Formula; Space group; System; Method; Remark; Result; measured
La4AgAuCu2Se8; P2; -1.5% uniaxial strain along [010]; PET-OMat-S (machine-learned potential); -; "energy relative to the unstrained cell 0.580 meV/atom; uniaxial stress, positive in tension -0.510 GPa"; -
BiInSe3; -; freestanding sheet, isotropic in-plane strain of +3%; PBE+rVV10L; doubtful; electron affinity 5.06 eV; -
orthorhombic ZrWNi; Imma; (001)-layered antiferromagnetic order; r²SCAN; -; volume 16.3 Å³ per atom; -
orthorhombic LiFeZrO4; Imma; -; PBE+U; -; formation energy -2.73 eV per atom; -
BaSnHf2O6; Pmm2; -; r²SCAN; -; calculated band gap 3.62 eV; -
hexagonal SbNbS4; P-6m2; -; LDA; -; bulk modulus 61 GPa; -
monoclinic Si3CGe2; Cm; -; GFN1-xTB (tight binding); -; density of states within about 0.4 eV of the Fermi level 0.135 states/eV per atom; -
pyrite-type TiO2; Pa-3; -; rSCAN; -; calculated smallest direct gap 2.122 eV; TiO2 (anatase, I41/amd): smallest direct gap = 3.5 eV
cubic NbRu2Ag; Fm-3m; -; PBEsol; -; "density 11.10 g/cm³; mean distance to the nearest neighbour 2.695 Å; lattice constant a 6.225 Å; mean distance from the Ag site to its 8 nearest neighbours 2.695 Å"; -
tetragonal PbSi9; I-4; -; PBE; -; "hole mass (harmonic mean over directions) 0.200 m_e; shear modulus (Hill average) 53.96 GPa; Young's modulus (Hill average) 131.5 GPa; elastic constant C11 140.3 GPa; elastic constant C12 41.70 GPa"; -
orthorhombic Cs2CrOF4; Cmcm; -; PBE+U; -; "lattice constant a 6.390 Å; lattice constant b 15.35 Å; lattice constant c 7.081 Å"; -
ZnCdO2; P4/mmm; +3.6% biaxial strain in the (100) plane, other dimensions held; r²SCAN; -; lowest optical phonon at the zone centre (negative if imaginary) -173.7 cm⁻¹; -
hexagonal Mn6SnBi; P-6m2; (11-20) biaxial strain, ε = -3%; PBE; -; "lattice constant a 5.452 Å; lattice constant c 4.203 Å; density 9.810 g/cm³; mean distance to the nearest neighbour 2.503 Å; shortest distance from Sn to its first shell of neighbours 2.728 Å; longest distance from Sn to its first shell of neighbours 2.850 Å"; -
trigonal PbGeSi2O8; P3m1; -; r²SCAN; -; volume 21.1 Å³ per atom; -
cubic ordered KMg0.5Zn0.5H3; Fm-3m; -; PBEsol; -; calculated smallest direct gap 0.832 eV; -
hexagonal InAlO3; P6_3/mmc; -; r²SCAN; -; volume 10.9 Å³ per atom; -
monoclinic Sr4ScNbSe8; C2/m; under 6 GPa; PET-OMAD-S (machine-learned potential); -; volume 25.3 Å³ per atom; -
TaIrSi2; Pmn21; -3% biaxial strain in the (001) plane; PBE; -; "longest distance from Si to its first shell of neighbours 2.796 Å; strain normal to the (001) plane 3.265 %"; -
tetragonal MoFe2Al; I4/mmm; -; EAM (force field); doubtful; volume 13.7 Å³ per atom; -
B2 ZnY; -; -; PBE; -; "density 5.593 g/cm³; mean distance to the nearest neighbour 3.099 Å; lattice constant a 3.578 Å; mean distance from the Zn site to its 8 nearest neighbours 3.099 Å"; a = 3.56 Å (diffraction)
WC-type niobium nitride; -; +1% uniaxial strain parallel to [0001]; r²SCAN; without LO-TO splitting; highest zone-center phonon frequency 517 cm⁻¹; -
tetragonal ordered PbZr0.5Ti0.5O3; I4/m; -; PBE; -; volume 13.6 Å³ per atom; -
tetragonal NaMnVF6; P4_2nm; (001) biaxial strain, ε = +0.5%; r²SCAN; -; "lattice constant a 4.872 Å; lattice constant c 9.668 Å; density 3.515 g/cm³; mean distance to the nearest neighbour 1.996 Å; shortest distance from F to its first shell of neighbours 1.936 Å; longest distance from F to its first shell of neighbours 2.505 Å"; -
monoclinic Na3WN3; Cc; -; MACE-MPA-0 (machine-learned potential); -; volume 15.9 Å³ per atom; volume = 15.37 Å³/atom (293 K, diffraction)